According to Stillinger-Weber (force field), Cd$_{2}$HgS$_{3}$ (space group No. 156) has a frequency of the lowest Γ-point optical mode (negative values denote imaginary frequencies) of 60.47 cm^-1.
According to PET-OMAD-S (machine-learned potential), hcp Ag (space group P63/mmc) (started as hcp) has a Debye temperature from elastic constants of 255.2 K. In experiments on Ag (Fm-3m), the Debye temperature is 212 K (from elastic constants).
According to DFT (PBE), Rh4NiGa2Sb (space group Pbam) has a formation energy of -0.40 eV per atom.
According to DFT (PBEsol), A-type lanthanum(III) oxide (ε$_{biax}$ = +0.75% in the (10-10) plane) (remark: doubtful) has a directionally averaged hole effective mass (harmonic mean) of 1.515 m_e.
At the PET-OMat-S (machine-learned potential) level, HfZr$_{3}$Cu$_{2}$ (space group No. 10) shows a mean atomic volume of 19.2 Å3/atom.
According to rVV10, SnGeO$_{2}$ (space group No. 129) (ε$_{biax}$ = -1.5% in the (001) plane) has a frequency of the lowest Γ-point optical mode (negative values denote imaginary frequencies) of 43.78 cm^-1.
At the r2SCAN+D3(BJ) level, Sc$_{3}$In$_{2}$N$_{5}$ (space group No. 139) shows a formation energy of -1.34 eV per atom.
According to rev-vdW-DF2, CrS2 (space group P-3m1) (+2.4% uniaxial strain along [1-100]) has an average lateral strain of -0.742 %.
According to DFT (PBEsol), MgZn$_{3}$O$_{4}$ (space group No. 156) (uniaxial [0001] strain of +1.5%) has an average lateral strain of -0.477 %.
According to DFT (PBE), cubic perovskite strontium titanium oxide has a crystallographic density D$_{x}$ of 4.977 g cm⁻³, a mean nearest-neighbour distance of 2.134 Å, an a of 3.941 Å and a mean Sr-site bond distance (CN = 12) of 2.787 Å. As measured, it has a density of 5.116 g/cm³ (cubic, single crystal, 293 K) and a = 3.92 Å (single crystal).
According to DFT (PBEsol), Ca$_{2}$PbSn$_{5}$ (space group No. 47) ([100]–[001] shear strain: +1.5%) has a N(E) within ~0.2 eV of E$_{F}$ of 0.367 states/eV per atom and a stress in shear of 0.487 GPa.
At the PET-OMAD-S (machine-learned potential) level, WAg (space group Cmmm) shows a mean atomic volume of 16.0 Å3/atom.
At the DFT (PBEsol) level, Li$_{2}$ZnO$_{4}$ (space group No. 141) shows a crystallographic density D$_{x}$ of 3.525 g cm⁻³, a mean nearest-neighbour distance of 1.885 Å, an a of 5.843 Å, a lattice constant c of 7.905 Å and a mean Li-site bond distance (CN = 4) of 1.994 Å.
At the DFT (PBEsol) level, a sheet of Sn3S4Se2 (+0.5% biaxial strain in its plane) shows a mean nearest-neighbour distance of 2.605 Å, a thickness t measured between outermost atomic centres of 3.096 Å, a shortest Se–neighbor distance in the first coordination shell of 2.685 Å and a maximum distance from Se to its first-shell neighbors of 2.700 Å.
According to DFT (PBE), Nb$_{2}$VRe$_{3}$Ge$_{3}$ (space group No. 46) has a magnetization M of 0.00 Bohr magnetons per atom.
According to DFT (PBE), Ru3HgC (space group Pm-3m) (-3% uniaxial strain along [110], other dimensions held) (remark: doubtful) has a spin polarization around the Fermi energy of -5.38 % and a largest on-site spin moment of 0.035 μ_B.
At the SevenNet-0 (machine-learned potential) level, rock-salt TiC (space group Fm-3m) shows a VRH shear modulus G of 160.2 GPa, a Hill-averaged Young's modulus of 401.6 GPa, a c$_{11}$ of 553.8 GPa, a c$_{12}$ of 130.4 GPa, a c$_{44}$ of 132.8 GPa and a VRH Poisson's ratio of 0.253. Measurements on it find a shear modulus of 184 GPa, a Young's modulus of 462 GPa (298 K, average value), a C11 of 500 GPa, a C12 of 113 GPa (NaCl structure), a C44 of 175 GPa (NaCl structure) and a Poisson's ratio of 0.181 (ceramic).
At the DFT (PBE) level, KLaSn$_{2}$O$_{6}$ (space group No. 123) (remark: doubtful: it includes the strain energy of another functional's geometry) shows a formation energy of -2.10 eV per atom.
According to DFT (r2SCAN), BaPbZr$_{2}$O$_{6}$ (space group No. 123) has a crystallographic density D$_{x}$ of 7.062 g cm⁻³, a mean nearest-neighbour distance of 2.260 Å, an a of 4.185 Å, a lattice constant c of 8.364 Å and a mean Pb-site bond distance (CN = 12) of 2.952 Å.
According to GW (G₀W₀@PBE), GeSi$_{5}$ (space group No. 156) has a calculated direct band gap of 1.950 eV.
According to rSCAN, PdNiGe$_{2}$ (space group No. 31) (remark: doubtful: it includes the strain energy of another functional's geometry) has a formation energy of -0.30 eV per atom.
According to DFT (PBEsol), FeNiSbI (space group No. 156) has a N(E) within ~0.2 eV of E$_{F}$ of 1.005 states/eV per atom, a mean carrier speed at the Fermi energy of 2.279 10⁵ m/s, a spin polarization around the Fermi energy of -34.05 % and a largest on-site spin moment of 1.076 μ_B.
At the PBEsol+D3(BJ) level, As$_{3}$Sb (space group No. 6) (uniaxial [001] strain of +0.8%) shows a calculated electronic band gap of 0.00 eV.
According to DFT (PBE), ZrHfN$_{2}$ (space group No. 123) has a mean atomic volume of 11.9 Å3/atom.